Calculated properties

Boltzmann equation in PET-MAD, on a structure that the potential relaxed and DFT didn't gives Be2GeO4 in I-42d (temperature: 300) an average κ_L at 300 K (MLIP, BTE) of 51.22 W/(m K), a largest principal value of the lattice thermal conductivity tensor at 300 K (machine learning interatomic potential, phonon BTE) of 52.51 W/(m K), a lattice thermal conductivity along the least conductive direction at 300 K (BTE, machine-learned potential) of 50.58 W/(m K), a ratio of κ_L along the most conductive direction to that along the least conductive at 300 K (Boltzmann transport, ML interatomic potential) of 1.04, a Tr(κ_L)/3 of the isotope-pure crystal at 300 K from the phonon Boltzmann equation with an ML interatomic potential of 55.70 W/(m K) and a MLIP-BTE average phonon linewidth normalized by frequency at 300 K of 0.38 %.

r2SCAN+rVV10 predicts that (C2H6)(CH4)(HCl)2(PClF2) in P1 has a K_0 of 6 GPa.

r²SCAN predicts that Sc3C4 in P2/c has an E_form of -0.53 eV/atom.

r2SCAN+rVV10 predicts that In5AsSe9 in P63cm has a computed bandgap energy of 0.93 eV.

r²SCAN gives MnSi3P5 in P1 an electronic part of the relative permittivity (ε_el) of 16.96, a lowest optical phonon frequency of 208 cm^-1, a wavenumber of the highest vibrational mode at the Brillouin zone center with TO–LO splitting of 528 cm^-1, a highest principal index of refraction of 4.24 and a mean Born dynamical charge on Mn of -7.38 e.

G0W0 with spin-orbit coupling gives Sc2Ca3Ge3O12 in Ia-3d a computed bandgap energy of 6.46 eV.

r²SCAN gives In2NiLa6 in Fm-3m a net magnetic moment μ of 0.00 Bohr magnetons per atom.

r²SCAN predicts that Hf2Ba2Ge3O12 in I41/acd has a shear modulus of elasticity of 57 GPa and a Young's modulus (Y) of 149 GPa.

r²SCAN predicts that a (100)-oriented orthorhombic ZnSiN2 surface in Pna21 has a surface energy per unit area of 2.14 J m⁻².

Experimentally, BaTe (Fm-3m) has a density of 5.13 g/cm³ (298 K) and a cohesive energy of 707 kJ/mol (heats of formation). r2SCAN+rVV10 gives rock-salt BaTe in Fm-3m a ρ of 5.10 g/cm³ and an E_coh per atom of 4.48 eV/atom.

r2SCAN+U predicts that VCrMnO6 in P-1 has a ρ of 4.15 g/cm³ and a decomposition energy (negative if stable) of 43 meV atom⁻¹.

HSE06 gives Sr6GeN2Se in Pmn21 a mean atomic volume of 26.8 Å3/atom.

HSE06 gives TaHfZnN3 in R3m a computed E_g (direct) of 1.46 eV.

r2SCAN+D4 gives Li7I8 in Cm (remark: without LO-TO splitting) a maximum zone-center phonon frequency (no LO-TO splitting) of 406 cm^-1.

As measured, BaFeO3 (Pm-3m) has a saturation moment per atom of 0.7 μB (cubic perovskite, powder, in a saturating field, magnetisation). r²SCAN predicts that cubic BaFeO3 in Pm-3m has a highest magnetic moment on any atom of 3.29 μB, a magnetic polarization J of 0.76 T, an abs(P(E_F)) of 98 % and a ferromagnetic stabilization energy relative to the lowest competing magnetic order of 14 meV per magnetic atom.

Boltzmann equation in PET-OMat, on a structure that the potential relaxed and DFT didn't gives MoMgN2 in P63/mmc (temperature: 300) a coherence fraction κ_C/κ_L at 300 K (MLIP, BTE) of 0.38 %, a relative weight of the four-phonon channel in the scattering of phonons that carry heat, from MLIP-based Boltzmann transport at 300 K of 3.6 %, a phonon mean free path at 50% cumulative lattice thermal conductivity at 300 K (BTE, machine-learning potential) of 74.6 nm, a MLIP lattice thermal conductivity in the a direction at 300 K from the phonon BTE of 63.15 W/(m K), a κ_lat along the b axis at 300 K from the phonon Boltzmann equation with a machine-learned potential of 63.15 W/(m K) and a lattice contribution to the c-axis thermal conductivity at 300 K from Boltzmann transport theory with a machine learning potential (MLP) of 25.46 W/(m K).

r²SCAN predicts that AlMgLaS4 in Imma has a ρ of 3.26 g/cm³, a decomposition energy (negative if stable) of 185 meV atom⁻¹ and an E_coh per atom of 4.68 eV/atom.

r²SCAN predicts that VCuTlCs2Te4 in C2 has a mean atomic volume of 41.2 Å3/atom.

r2SCAN+rVV10 predicts that a (0001)-oriented WS2 surface in P63/mmc has a surface energy per unit area of 0.19 J m⁻².

r²SCAN gives GaKTe2 in I4/mcm a mean atomic volume of 32.6 Å3/atom.

r2SCAN+U gives TiFe2O5 in C2/c a highest magnetic moment on any atom of 3.84 μB, a magnetic polarization J of 0.00 T and a ferromagnetic stabilization energy relative to the lowest competing magnetic order of -151 meV per magnetic atom.

r²SCAN gives Li2PrGaS4 in I-42m (remark: 4f moments left out) a net magnetic moment μ of 0.00 Bohr magnetons per atom.

When SiO2 (phase not stated) is measured, the mean surface energy is 0.307 J/m² (silica). r²SCAN predicts that a (113) slab of keatite (SiO2) in P43212 (remark: may be polar) has a surface energy per unit area of 1.90 J m⁻².

r2SCAN+rVV10 predicts that Al7As3S6 in Cmc21 has a ρ of 2.80 g/cm³ and an E_coh per atom of 4.35 eV/atom.